Y6In2GaP3 in C2/m, +1% biaxial strain in the (010) plane, other dimensions held
functional: PET-OMat-S (machine-learned potential)
E$_{strained}$ − E$_{unstrained}$: 2.083 meV/atom
mean in-plane normal stress in the tension-positive convention: 1.274 GPa

HfAu2Mg in P4/mmm
functional: SevenNet-l3i5 (machine-learned potential)
G$_{Hill}$: 18.53 GPa
Hill-averaged Young's modulus: 52.46 GPa
stiffness matrix element C11: 108.6 GPa
stiffness matrix element C12: 93.94 GPa
stiffness matrix element C13: 101.1 GPa
stiffness matrix element C33: 146.7 GPa

Cs$_6$OSe$_2$ in P-3m1
functional: DFT-PBEsol
G$_{Hill}$: 7.54 GPa
Hill-averaged Young's modulus: 19.68 GPa
stiffness matrix element C11: 30.48 GPa
stiffness matrix element C12: 9.63 GPa
stiffness matrix element C13: 11.46 GPa

Hf$_2$InS in R3m
functional: SOGGA11
N(E) within ~0.2 eV of E$_F$: 0.485 states/eV per atom
mean Fermi velocity ⟨v$_F$⟩: 4.466 10⁵ m/s

Ag2 Be1 Pb1 Se4 in I-4
functional: PET-OMat-S (machine-learned potential)
lowest optical-branch frequency at the BZ center (negative for an imaginary mode): 34.06 cm^-1

TiRhCu$_2$ in P4/mmm
functional: PET-MAD-S 1.6 (machine-learned potential)
volume: 13.1 Å^3/atom

rhombohedral potassium metaniobate, (10-10) biaxial strain, ε = -0.5%
functional: DFT (r2SCAN)
volume: 13.0 Å^3/atom
experimental value: unstrained KNbO3 (P4mm): volume = 12.98 Å³/atom (diffraction)

Cd$_3$ZnS$_4$ in Pmm2
functional: WC
remark: doubtful: it includes the strain energy of another functional's geometry
formation enthalpy: -0.67 eV per atom

TbNbSi in P4/nmm
functional: PET-OMat-S (machine-learned potential)
bulk modulus B$_0$: 93 GPa

312 MAX phase Ti$_3$C$_2$Ge, (0001) biaxial strain, ε = -0.8%
functional: DFT-PBEsol
N(E) within ~0.4 eV of E$_F$: 0.312 states/eV per atom
E$_{strained}$ − E$_{unstrained}$: 2.094 meV/atom
mean in-plane normal stress in the tension-positive convention: -3.440 GPa

ilmenite-type zinc metagermanate in R-3
functional: AK13
calculated electronic band gap: 3.51 eV

SrCr$_2$C$_2$ in I4/mmm, (001) biaxial strain, ε = +0.5%
functional: hybrid DFT (HSE06)
N(E) within ~0.2 eV of E$_F$: 0.232 states/eV per atom
spin polarisation near the Fermi level: 2.27 %
maximum local spin moment: 2.280 μ_B
E$_{strained}$ − E$_{unstrained}$: 0.675 meV/atom
mean in-plane normal stress in the tension-positive convention: 1.361 GPa

AlCo$_3$Ge$_2$ in P6/mmm
functional: DFT-PBEsol
total magnetic moment per atom: 0.04 Bohr magnetons per atom

In3GaP3As in Pm, -1.5% biaxial strain in the (001) plane
functional: DFT-PBEsol
lowest optical-branch frequency at the BZ center (negative for an imaginary mode): 51.22 cm^-1

ZnInAl in P4/nmm
functional: DFT (r2SCAN)
a: 4.014 Å
unit-cell parameter c: 7.062 Å
density: 6.047 g cm⁻³
average nearest-neighbor distance ⟨d$_{NN}$⟩: 2.697 Å
average distance between In and its 13 nearest neighbours: 3.181 Å

RbCa2TaO5 in Immm
functional: DFT (r2SCAN)
volume: 14.7 Å^3/atom

K$_3$NbS$_4$ in I-43m
functional: DFT (r2SCAN)
remark: without LO-TO splitting
top zone-centre optical mode: 414 cm^-1

Y$_2$GeC in R-3m
functional: optB86b-vdW
calculated electronic band gap: 0.00 eV

Rb$_2$ZnCl$_2$Br$_2$ in I4/mmm
functional: DFT (LDA)
bulk modulus B$_0$: 27 GPa

Al$_5$P$_3$AsSb in R3m
functional: SOGGA
formation enthalpy: -0.32 eV per atom

Sr$_4$Zr$_3$PbO$_{12}$ in Im-3m, in the unit cell of Ba$_4$Zr$_3$PbO$_{12}$
functional: DFT (r2SCAN)
average nearest-neighbor distance ⟨d$_{NN}$⟩: 2.272 Å
avg. NN distance at the Sr site (12 neighbors): 2.986 Å

Ta4GaInC2 in P-6m2
functional: r²SCAN+D3(BJ)-ATM+SOC
volume: 14.7 Å^3/atom

Mg$_2$ZrTiN$_4$ in P2/m
functional: PET-MAD-S 1.6 (machine-learned potential)
volume: 10.7 Å^3/atom

Ga$_3$AlPSb$_3$ in Cm, (010) biaxial strain, ε = -2%
functional: hybrid DFT (HSE06)
calculated electronic band gap: 0.57 eV

CdHg$_2$S$_3$ in Cc
functional: PBE0
volume: 25.8 Å^3/atom

Ti2TaNbGe2 in P-4m2
functional: hybrid DFT (HSE06)
N(E) within ~0.2 eV of E$_F$: 0.424 states/eV per atom

LaYPdZn in Amm2
functional: MACE-MPA-0 (machine-learned potential)
remark: without LO-TO splitting
top zone-centre optical mode: 146 cm^-1

Be2Si2P3Sb in C2
functional: DFT-PBEsol
directionally averaged hole effective mass (harmonic mean): 0.258 m0
highest Gamma-point phonon wavenumber of the calculated cell: 592.0 cm^-1
G$_{Hill}$: 61.22 GPa
Hill-averaged Young's modulus: 148.7 GPa
isotropic Poisson ratio (VRH): 0.214
polycrystalline longitudinal elastic wave velocity v$_l$: 7.134 km/s

Tl$_2$TeCl$_2$Br$_4$ in I4/m
functional: hybrid DFT (HSE06)
volume: 33.8 Å^3/atom

SnTeS$_4$ in P2/m
functional: r²SCAN+D3(BJ)
lowest optical-branch frequency at the BZ center (negative for an imaginary mode): 58.72 cm^-1

TaNb3V4Al4 in Pmm2, +1% biaxial strain in the (001) plane
functional: r²SCAN+SOC
N(E) within ~0.4 eV of E$_F$: 0.826 states/eV per atom
E$_{strained}$ − E$_{unstrained}$: 2.835 meV/atom
mean in-plane normal stress in the tension-positive convention: 2.965 GPa

Sr4Te2BrCl3 in Cm
functional: optB88-vdW
calculated E$_g$ (direct): 2.977 eV